Computed values

## TaW2C2 [Immm]
HSE results
calculated bandgap: 0.00 eV

## PtZn2Ge [P63/mmc]
HSE results
calculated bandgap: 0.00 eV

## Sn4PbGeSi2 [Cm], +3% (001) biaxial strain
HSEsol results
average DOS within approximately ±0.2 eV of the Fermi level: 0.044 states/eV per atom
strain energy: 14.85 meV per atom
avg. in-plane stress (+ = tension): 2.692 GPa

## wurtzite Si0.5Ge0.5 [P6_3mc], external pressure of 4 GPa
AM05 results
remark: without LO-TO splitting
highest optical phonon frequency at Γ: 429 cm^-1
experiment: Si0.5Ge0.5 (diamond-type random alloy, Fd-3m): highest zone-centre phonon 490 cm⁻¹ (film, 300 K, Raman scattering)

## AcCuTeO6 [P312]
mBEEF results
remark: doubtful
direction-averaged hole mass mh (harmonic mean): 5.006 m_0

## Ag3PO4 [P-3m1], +0.5% uniaxial deformation along [11-20]
HSE results
lowest optical phonon frequency at Γ (imaginary shown as negative): 24.72 cm^-1

## InYO2 [R-3m]
GGA-PBEsol results
B0: 111 GPa

## GeSiS2Se2 [C2]
GGA-PBEsol results
n_avg (long-wavelength limit, mean over directions): 2.586

## PtSSe [C2/m], +1.2% (100) biaxial strain
optPBE-vdW results
volume per atom: 22.8 A^3/atom

## RbTlAu2I4 [I222]
GGA-PBEsol results
calculated bandgap: 2.15 eV

## NaCaP [F-43m]
HSE results
calculated minimum vertical band gap: 2.786 eV

## In4N3As [P3m1], uniaxially strained by -3.6% along [0001], zero transverse strain
GGA-PBEsol results
lowest optical phonon frequency at Γ (imaginary shown as negative): 24.89 cm^-1

## PoO2 [Fm-3m], +2% (001) biaxial strain
SOGGA results
strain energy: 11.89 meV per atom
avg. in-plane stress (+ = tension): 7.279 GPa

## Pd4Si [Cmmm]
GGA-PBEsol results
lowest optical phonon frequency at Γ (imaginary shown as negative): 99.69 cm^-1
electron-phonon interaction constant lambda: 0.174
electron mean free path (EMFP) at 300 K: 16.19 nm

## HfNbRuZn [I4/mmm]
PET-MAD-S 1.6 (machine-learned potential) results
remark: doubtful: it relaxed to a cell whose proportions differ from the given one's by over 8%
volume per atom: 16.5 A^3/atom

## In4Pd4BiSb3 [P-43m]
r²SCAN results
remark: without LO-TO splitting
highest optical phonon frequency at Γ: 161 cm^-1

## A15 V3Ga [Pm-3n], +1.5% biaxial strain in the (001) plane
PET-MAD-S 1.6 (machine-learned potential) results
volume per atom: 13.7 A^3/atom

## ordered Mg0.25Cd0.75 [Pm-3m], at the lattice parameters of MgIn3
GGA-PBEsol results
average DOS within approximately ±0.2 eV of the Fermi level: 0.413 states/eV per atom
mean Fermi velocity ⟨vF⟩: 12.30 10⁵ m/s

## CsSiS3 [P-1], -1.5% uniaxial deformation along [100]
WC results
calculated bandgap: 2.23 eV

## ilmenite-type MgGeO3 [R-3], -1.5% biaxial strain in the (10-10) plane
ωB97X results
calculated bandgap: 11.39 eV
experiment: unstrained MgGeO3 (Pbca): optical gap 5.68 eV (polycrystal, 295 K, diffuse reflectance)

## Sn2PtS4Se2 [C2/m], +0.5% (100) biaxial strain
r2SCAN50 results
calculated minimum vertical band gap: 4.001 eV

## In3AlP2As2 [Amm2], +1% uniaxial deformation along [001]
DD-r2SCANH results
calculated bandgap: 1.45 eV

## Sr3Ca3SnS8 [R-3m], uniaxially strained by +3% along [11-20], zero transverse strain
r²SCAN results
lowest optical phonon frequency at Γ (imaginary shown as negative): 74.11 cm^-1
relative permittivity εr (electronic contribution, averaged over directions): 4.453
n_avg (long-wavelength limit, mean over directions): 2.110

## ScAlN2 [C2/m], +2% uniaxial strain along [100], other dimensions held
TM results
strain energy: 5.560 meV per atom
σ_uniaxial (tensile > 0): 9.459 GPa

## ScPt2Cu [I4/mmm]
SevenNet-0 (machine-learned potential) results
lowest optical phonon frequency at Γ (imaginary shown as negative): 79.69 cm^-1

## orthorhombic tridymite (SiO2) [C2221], +1.6% uniaxial strain along [100]
GGA-PBEsol results
strain energy: 0.631 meV per atom
σ_uniaxial (tensile > 0): 0.877 GPa

## Pt4Al3GaGe4 [P-43m]
r²SCAN results
D_calc: 9.697 g/cm^3
⟨dNN⟩: 2.560 Å
lattice parameter along the a axis: 5.936 Å
average distance from Al to its 4 nearest neighbors: 2.560 Å
average distance from Ga to its 4 nearest neighbors: 2.601 Å

## KCuInGaTe4 [I-4]
r²SCAN results
D_calc: 4.930 g/cm^3
⟨dNN⟩: 2.739 Å
lattice parameter along the a axis: 7.123 Å
lattice constant c: 10.59 Å
⟨d⟩ from the K site to its 4 NNs: 3.298 Å

## LaCuO3 [R-3c], +2.4% uniaxial deformation along [11-20]
WC results
volume per atom: 11.5 A^3/atom
experiment: unstrained LaCuO3 (R-3c): volume 11.54 Å³/atom (diffraction)

## NaAg4Br5 [I4/mmm], -0.8% biaxial strain in the (001) plane
r²SCAN results
strain energy: 0.637 meV per atom
avg. in-plane stress (+ = tension): -0.534 GPa

## Pb2SiS4 [Ama2]
PET-OMAD-S (machine-learned potential) results
E_form: -0.62 eV per atom

## MgCu2GeSeTe3 [Cm]
GGA-PBEsol results
volume per atom: 26.4 A^3/atom